Calculated properties

Compound; Space group; System; expt.; Method; Result
Cd₂Pd; C2/m, No. 12; -; -; r²SCAN; average Cd-site bond length (12 nearest neighbors) 2.955 Å
CsCN; Pmmn; -; -; vdW-DF3-opt1; lowest optical phonon frequency at Γ (imaginary shown as negative) 20.77 cm^-1
CdMg₂O₄Zn; C2/m, No. 12; -; -; WC; electron effective mass m* 0.24 m_0
B1 cadmium telluride; -; uniaxial strain ∥ [001]: +0.8%; unstrained CdTe (F-43m): volume 34.01 Å³/atom (diffraction); HSE; volume per atom 28.1 Å^3/atom
AuCoCl3; Cmc21; -; -; PBEsol+DMFT; "largest paramagnetic-state d-shell local moment at long times 2.872 μ_B; maximum instantaneous local moment of a d shell 2.897 μ_B"
wurtzite CdS; P63mc; +4.5% shear strain between [0001] and [11-20]; -; DFT-LDA; "E(ε) − E(0) 2.300 meV/atom; shear stress component 0.681 GPa"
Al₄CoNi₃; Pmmm, No. 47; -; -; AM05; density of electronic states g(E) within roughly 0.2 eV on either side of the Fermi level 0.489 states/eV per atom
RbTl2TaSe4; I-42m; -; -; GAM; C44 2.02 GPa